- hexagonal AlYZn4 [P6/mmm]: DFT-PBEsol V/N 17.0 A^3/atom
- Pb3SnSTe3 [R3m], -1% uniaxial strain along [0001]: DFT-r2SCAN V/N 31.9 A^3/atom
- SrIrNiP2 [I-4m2]: DFT-HSE06 V/N 17.7 A^3/atom
- tetragonal AuAg3 [I4/mmm]: vdW-DF3-opt2 V/N 17.2 A^3/atom
- rhombohedral CdZnTe2 [R3m]: DFT-r2SCAN V/N 31.8 A^3/atom
- Pb6S5 [C2/m]: DFT-r2SCAN V/N 27.8 A^3/atom
- InGaAl2Sb2As2 [Cm]: DFT-r2SCAN V/N 27.2 A^3/atom
- cubic YTiIrZn [F-43m]: r2SCAN-L V/N 18.1 A^3/atom
- monoclinic LuWO4 [P2/c], at 10 GPa: HSEsol V/N 11.0 A^3/atom
- orthorhombic titanium dioxide [Pna21]: DFT-HSE06 V/N 23.9 A^3/atom; vs experimental value: TiO2 (P42/mnm): volume = 10.41 Å³/atom (diffraction)
- orthorhombic Y2HfZrSb2 [Immm]: HSE12s V/N 25.1 A^3/atom
- rhombohedral Y2Co3Al [R-3m]: DFT-r2SCAN V/N 15.7 A^3/atom